La4In5S13 (Pbam): theory against experiment

Density. Experiment gives 4.99 g/cm³ (Nd4In5S13 type, X-ray density, X-ray diffraction). Calculations give 4.91 g/cm³ with r2SCAN.

Volume. In the lab it is 23.38 Å³/atom (diffraction). Calculations give 24.16 Å³/atom with SevenNet-0 (machine-learned potential), 23.76 Å³/atom with r2SCAN, 23.02 Å³/atom with PBEsol, 22.63 Å³/atom with LDA and 23.5 Å³/atom with r²SCAN+D4.